Computed values

When tetragonal LaOF is calculated with HSE06@PBE, the calculated energy band gap is 6.8 eV. We ran HSEsol on Ta3VO8 in P2/m, #10 ((001) plane strained biaxially by +2%) and found that its calculated energy band gap is 0.0 eV. When Bi-2212 (Bi2Sr2CaCu2O8) in I4/mmm, #139 is calculated with r²SCAN, the calculated energy band gap is 0.0 eV. When In4Ga3As3Sb4 in Cm, #8 is calculated with DFT-LDA, the calculated energy band gap is 0.0 eV. When Mo0.25W0.75S2 (alloy, P63/mmc) is measured, the band gap is 2.27 eV (1 layer, 300 K, scanning tunnelling spectroscopy). We ran r²SCAN on W3MoS8 in P-6m2, #187 and found that its calculated energy band gap is 0.9 eV. When Hf3Nb2WN6 in Cmmm (at 10 GPa) is calculated with GGA-PBEsol, the calculated energy band gap is 0.0 eV. When In2B2N3As in Cm, #8 (pressurized to 5 GPa) is calculated with GGA-PBE, the calculated energy band gap is 0.0 eV. We ran HSE06@PBE on SnF2 in Fm-3m, #225 and found that its calculated energy band gap is 4.3 eV. As measured, unstrained MgTl (Pm-3m) has a band gap of 0 eV (a metal, no gap). We ran GGA-PBEsol on B2 MgTl ((001) plane strained biaxially by +1.5%) and found that its calculated energy band gap is 0.0 eV. We ran GGA-PBE on Lu3NTe3 in P-62m (remark: doubtful: so small a gap may close between the k-points) and found that its calculated energy band gap is 0.1 eV. We ran HSE on a freestanding sheet of CoNbS4 (remark: doubtful: the step to a band edge, which was taken from another method's bands, may not hold here) and found that its calculated energy band gap is 1.1 eV. When MgAu2Al in P6_3/mmc, #194 (under uniaxial strain of -3% in the [0001] direction) is calculated with GGA-PBE, the calculated energy band gap is 0.0 eV. We ran GGA-PBE on Ti2AgCu in P4mm, #99 ((001) plane strained biaxially by +1.5%) and found that its calculated energy band gap is 0.0 eV. We ran HSE06@PBE on Ge3SiO8 in R-3, #148 (biaxially strained by +2.4% in the (0001) plane, cell otherwise fixed) and found that its calculated energy band gap is 2.6 eV. We ran GGA-PBE on ScTaO4 in P-4m2, #115 (pressurized to 10 GPa) and found that its calculated energy band gap is 2.7 eV. When BaAl2Si2O8 in P-3 is calculated with HSE06@PBE, the calculated energy band gap is 6.8 eV. We ran PW91 on AsTaS4 in Cmmm and found that its calculated energy band gap is 0.0 eV. Experimentally, unstrained GaN (P63mc) has a band gap of 3.5 eV (bulk). We ran GW (G₀W₀@PBE) on wurtzite GaN in P63mc (+3% biaxial strain in the (0001) plane, other dimensions held) and found that its calculated energy band gap is 2.5 eV. We ran GGA-PBE on Ta2V2C3Si in R3m and found that its calculated energy band gap is 0.0 eV. We ran optB88-vdW on a freestanding sheet of InOCl (in-plane strain: +2.4%, biaxial) and found that its calculated energy band gap is 2.3 eV. We ran GW (G₀W₀@PBE) on LiNiO6Br in P312, #149 and found that its calculated energy band gap is 2.1 eV. When HgZn5S4Se2 in Cm (+1.5% biaxial strain in the (001) plane) is calculated with GGA-PBEsol, the calculated energy band gap is 0.8 eV. When Pb2SiO4 in I4/mmm is calculated with HSE06@PBE, the calculated energy band gap is 2.5 eV. We ran r²SCAN on Ag2Al3 in P-3m1, #164 (under uniaxial strain of -4.5% in the [0001] direction) and found that its calculated energy band gap is 0.0 eV. When PbC in R-3m, #166 is calculated with r²SCAN, the calculated energy band gap is 0.0 eV. When BaCdF4 in R-3m, #166 is calculated with GLLB-SC, the calculated energy band gap is 7.6 eV. Experimentally, unstrained LaAlO3 (perovskite) has a band gap of 5.6 eV (d-state bandgap). When cubic LaAlO3 (under uniaxial strain of +0.8% in the [111] direction) is calculated with SCAN, the calculated energy band gap is 4.0 eV. When Ti2NbVO8 in C2/m is calculated with GGA-PBE, the calculated energy band gap is 0.0 eV. We ran HSEsol on Ba4Zr2SnPbO12 in I4/mmm, #139 and found that its calculated energy band gap is 2.6 eV. In the lab, AlAs (zinc blende, F-43m) shows a band gap of 2.2 eV (300 K). We ran GW (G₀W₀@PBE) on wurtzite AlAs in P63mc and found that its calculated energy band gap is 2.4 eV. When MgZn3Se4 in Cm, #8 is calculated with PBE+D3, the calculated energy band gap is 1.4 eV. When LuTaO4 in P-4m2, #115 is calculated with WC, the calculated energy band gap is 2.2 eV.